DFT results

NbSi4C5 [R3m, rhombohedral] was studied in DFT (PBE), where its density of states within about 0.2 eV of the Fermi level equals 0.254 states/eV per atom.

Fe2Pb [P6_3/mmc, hexagonal] (on the lattice of Fe2Ge) was studied in DFT (PBEsol), where its density of states within about 0.2 eV of the Fermi level equals 0.997 states/eV per atom, its spin polarisation near the Fermi level equals -46.77 % and its largest spin moment on one atom equals 2.111 μB.

Within rSCAN, HfTaN2 [P-6m2, hexagonal] is found to have a density of states within about 0.2 eV of the Fermi level of 0.315 states/eV per atom and a mean Fermi velocity of 4.989 10⁵ m/s.

β-Bi2Pd was studied in TPSS, where its density of states within about 0.2 eV of the Fermi level equals 0.406 states/eV per atom and its mean Fermi velocity equals 8.786 10⁵ m/s.

LaMn2Si2 [I4/mmm] was studied in revPBE, where its density of states within about 0.2 eV of the Fermi level equals 0.586 states/eV per atom, its spin polarisation near the Fermi level equals -6.92 % and its largest spin moment on one atom equals 1.877 μB. As measured, LaMn2Si2 (I4/mmm) has an ordered moment of 2.4 μB (for Mn, roughly, the total moment in a canted structure, at 2 K, by neutron diffraction).

A two-dimensional (2D) nanosheet of TaTe2 was studied in r2SCAN meta-GGA, where its density of states within about 0.2 eV of the Fermi level equals 0.902 states/eV per atom.

CaMnBi2 [P4/nmm, tetragonal] was studied in DFT (PBE) (remark: not the ground state), where its density of states within about 0.2 eV of the Fermi level equals 0.650 states/eV per atom, its spin polarisation near the Fermi level equals -14.36 % and its largest spin moment on one atom equals 3.548 μB. Measurements on CaMnBi2 (P4/nmm) find an ordered moment of 3.73 μB (for Mn, at 10 K, by neutron diffraction, on a powder).

Within DFT (PBEsol), FeCoPdIr [Pmmm, orthorhombic] is found to have a density of states within about 0.2 eV of the Fermi level of 1.127 states/eV per atom, a mean Fermi velocity of 3.034 10⁵ m/s, a spin polarisation near the Fermi level of 6.84 % and a largest spin moment on one atom of 2.724 μB.

CrMn2GaN [P4/mmm, tetragonal] (-3% biaxial strain in the (001) plane) was studied in rVV10, where its density of states within about 0.2 eV of the Fermi level equals 0.813 states/eV per atom, its spin polarisation near the Fermi level equals -0.96 % and its largest spin moment on one atom equals 1.168 μB.

Within DFT (PBEsol), BaPt5 [P6/mmm, hexagonal] is found to have a density of states within about 0.2 eV of the Fermi level of 0.613 states/eV per atom.

Within PW91, Ni2SeTe [P-3m1] (on the lattice of Cr2SeTe) (remark: doubtful) is found to have a density of states within about 0.2 eV of the Fermi level of 1.046 states/eV per atom.

Within DFT (PBEsol), CoNi2Ag3 [Cm, monoclinic] (on the lattice of CoNi2Cu3) is found to have a density of states within about 0.2 eV of the Fermi level of 1.302 states/eV per atom, a spin polarisation near the Fermi level of -72.62 % and a largest spin moment on one atom of 1.389 μB.

Hf2ZrWSi4 [Pmmm, orthorhombic] (at 12 GPa) was studied in r2SCAN meta-GGA, where its density of states within about 0.2 eV of the Fermi level equals 0.465 states/eV per atom.

Within DFT (PBE), MoTiSSe3 [P3m1, trigonal] (at 3 GPa) is found to have a density of states within about 0.2 eV of the Fermi level of 0.350 states/eV per atom.

WGeSi [I4mm, tetragonal] was studied in r2SCAN meta-GGA, where its density of states within about 0.2 eV of the Fermi level equals 0.123 states/eV per atom.

Cd2SeTe [R-3m] (+2.4% biaxial strain in the (0001) plane) was studied in rSCAN, where its density of states within about 0.2 eV of the Fermi level equals 0.245 states/eV per atom and its mean Fermi velocity equals 3.903 10⁵ m/s.

Pt4GeSi [P-6m2, hexagonal] (at 2.5 GPa) was studied in r2SCAN meta-GGA, where its density of states within about 0.2 eV of the Fermi level equals 0.439 states/eV per atom.

Within DFT (PBEsol), Si3CGe2 [P3m1, trigonal] (-1.5% biaxial strain in the (10-10) plane, other dimensions held) is found to have a density of states within about 0.2 eV of the Fermi level of 0.152 states/eV per atom and a mean in-plane stress, positive in tension of -3.927 GPa.

AuAg3 [Cmmm, orthorhombic] was studied in DFT (PBEsol), where its density of states within about 0.2 eV of the Fermi level equals 0.270 states/eV per atom.

ZrTiSe4 [P-3m1] (on the lattice of ZrTiS4) was studied in DFT-LDA, where its density of states within about 0.2 eV of the Fermi level equals 0.267 states/eV per atom.

Within revPBE, beta-SrSi2 [I4_1/amd, tetragonal] is found to have a density of states within about 0.2 eV of the Fermi level of 0.294 states/eV per atom.

SnHgSeTe [Pm, monoclinic] (+0.8% biaxial strain in the (100) plane) was studied in vdW-DF (remark: doubtful: the k-mesh, or the interpolation on it, may be too coarse), where its density of states within about 0.2 eV of the Fermi level equals 0.367 states/eV per atom.

LaScTiBiO6 [Pm, monoclinic] (at 6 GPa) was studied in DFT (PBEsol) (remark: doubtful), where its density of states within about 0.2 eV of the Fermi level equals 0.043 states/eV per atom.

Within DFT (PBEsol), BaZn2B2 [I4/mmm, tetragonal] is found to have a density of states within about 0.2 eV of the Fermi level of 0.419 states/eV per atom.

Within DFT (PBEsol), CsCl-type YZn (remark: doubtful: the average over energy may be far from the value at the Fermi level itself, and can even change the other way) is found to have a density of states within about 0.2 eV of the Fermi level of 1.141 states/eV per atom.

Pb2BiNbO6 [P4/mmm, tetragonal] was studied in DFT (PBE), where its density of states within about 0.2 eV of the Fermi level equals 0.193 states/eV per atom.

cubic perovskite BaNbO3 [Pm-3m, cubic] was studied in r2SCAN meta-GGA (remark: doubtful), where its density of states within about 0.2 eV of the Fermi level equals 0.244 states/eV per atom.

Within DFT (PBEsol), TaZrTi2N4 [C2/m, monoclinic] is found to have a density of states within about 0.2 eV of the Fermi level of 0.404 states/eV per atom.

Within DFT-LDA, FeCoNi [Imm2, orthorhombic] (+3% uniaxial strain along [010]) (remark: doubtful) is found to have a density of states within about 0.2 eV of the Fermi level of 1.514 states/eV per atom and a spin polarisation near the Fermi level of -19.60 %.

Within DFT (PBE), La3Pb [Pm-3m] is found to have a density of states within about 0.2 eV of the Fermi level of 1.466 states/eV per atom.

WSiC2 [Pmn2_1, orthorhombic] (+0.75% biaxial strain in the (010) plane) was studied in DFT (PBEsol), where its density of states within about 0.2 eV of the Fermi level equals 0.458 states/eV per atom, its energy relative to the unstrained cell equals 1.349 meV/atom and its mean in-plane stress, positive in tension equals 2.726 GPa.

MgCdCu2O4 [Pm, monoclinic] (+2.4% shear strain between [010] and [100]) was studied in r2SCAN meta-GGA, where its density of states within about 0.2 eV of the Fermi level equals 0.316 states/eV per atom, its spin polarisation near the Fermi level equals -99.81 % and its largest spin moment on one atom equals 0.682 μB.